Calculated properties

compound	space group	functional	result	measured
K₃CdB₅O₁₀	P2₁/c	vdW-DF2	volume 14.4 Å³/atom	volume 13.75 Å³/atom (296 K, diffraction)
KIn(TeO₃)₂	Pnma	HSEsol	lattice constant a 13.193 Å; lattice constant b 5.809 Å; lattice constant c 8.217 Å	a = 13.304, b = 5.834, c = 8.251 Å (298 K, diffraction, on the paper's own axes)
half-Heusler TiPtSn	F-43m	PBEsol	lattice constant a 6.155 Å	a = 6.16 Å (diffraction)
γ′-tetrairon nitride	-	rev-vdW-DF2	net magnetic moment 1.93 μB/atom	saturation moment per atom 1.78 μB (0 K, absolute saturation)